First-principles data

Pd$_2$Ni$_3$ intermetallic (C2/m, #12), (100)-oriented surface, film thickness 11.2 Å | r²SCAN | vacuum work function: 4.63 eV
C$_2$GeSi$_2$Sn(100) (Imm2, #44), film thickness 9.3 Å | r²SCAN | vacuum work function: 4.57 eV
EuGe2-type barium silicide(11$\bar{2}$0), film thickness 4.0 Å | LDA | vacuum work function: 3.55 eV
LaO (lanthanum monoxide) (Fm$\bar{3}$m, #225), (110)-oriented surface, film thickness 10.8 Å | PBEsol | vacuum work function: 2.69 eV
Rh$_2$CdPb$_3$ intermetallic (Fmm2, #42), (110)-oriented surface, film thickness 5.0 Å | PBE (remark: doubtful) | vacuum work function: 3.94 eV
MoP2 (C2/m), (100) surface, 7.4 Å film | LDA | vacuum work function: 4.79 eV
MoSTe (P6$_3$mc, #186), 2D sheet, number of layers: 2 | LDA (remark: doubtful) | vacuum work function: 3.59 eV
bcc indium metal(111), film thickness 6.4 Å | PBEsol | vacuum work function: 4.01 eV; vs expt.: In (I4/mmm): work function 4.12 eV